Q: What does r²SCAN give for Cs2HfF6 [Fm-3m]?
A: The volume is 21.5 Å³ per atom.
In the lab, Cs2HfF6 (P-3m1) shows a volume of 19.65 Å³/atom (diffraction).

Task: estimate the HSE result for Sn3GaIn2Ag2 [No. 21] (remark: doubtful: it relaxed to a cell whose proportions differ from the given one's by over 8%).
Answer: volume 23.5 Å³ per atom

Task: estimate the LDA result for ordered Al2S2Se0.5Te0.5 [No. 12].
Answer: volume 23.7 Å³ per atom

Task: estimate the r2SCAN+D3(BJ) result for CH3F [No. 14].
Answer: volume 8.5 Å³ per atom

Task: estimate the GGA-PBEsol result for HgCd5S3TeSe2 [No. 8] (-2.4% biaxial strain in the (001) plane).
Answer: volume 26.9 Å³ per atom

Q: What does r²SCAN give for WNa4O5 [No. 79]?
A: The volume is 12.4 Å³ per atom.

Q: What does PET-OMat-S (machine-learned potential) give for ordered TaW0.8Mo0.2 [No. 123]?
A: The volume is 17.0 Å³ per atom.

Task: estimate the LDA result for Co3RuGeSi3 [No. 146].
Answer: volume 11.4 Å³ per atom